[DFT (PBEsol)] ordered Hf0.5Zr0.25Ti0.25O2 (I-4): directional harmonic mean hole mass ⟨1/mh*⟩⁻¹ = 1.555 m0
[DFT (PBEsol)] HfSiC2 (R3m), (11-20) surface, 9.8 Å film: ionization potential (IP) = 3.78 eV
[optB88-vdW] sodium hydride (Na2H) (P-3m1), neutral vacant Na site (VNa), calculated in a cell of 27 atoms: N(E) within ~0.4 eV of EF = 0.168 states/eV per atom
[PBE+D3(BJ)] zirconium triselenide (ZrSe3) (P21/m), 2D slab, 2 monolayers: workfunction = 5.14 eV
[r2SCAN meta-GGA] Fe3Sn (P63/mmc): total magnetic moment per atom = 1.90 Bohr magnetons per atom [experimental value: net moment = 1.7 μB/atom (at 2 K, by SQUID magnetometry, on a single crystal)]
[PBE+D3(BJ)] α-titanium nitride bromide (Pmmn), 2D slab, thickness 1 layer: cleaving energy = 0.29 J m⁻²
[DFT (PBE)] InGaNSb (P3m1): volume per atom = 23.0 Å³/atom
[PW91] Pb4S2SeTe (R3m), neutral S vacancy (site 2 of 2), under -2% of biaxial strain in the (0001) plane, 32-atom cell: M_tot per cell = 0.001 μB, maximum site-projected spin moment = 0.000 μB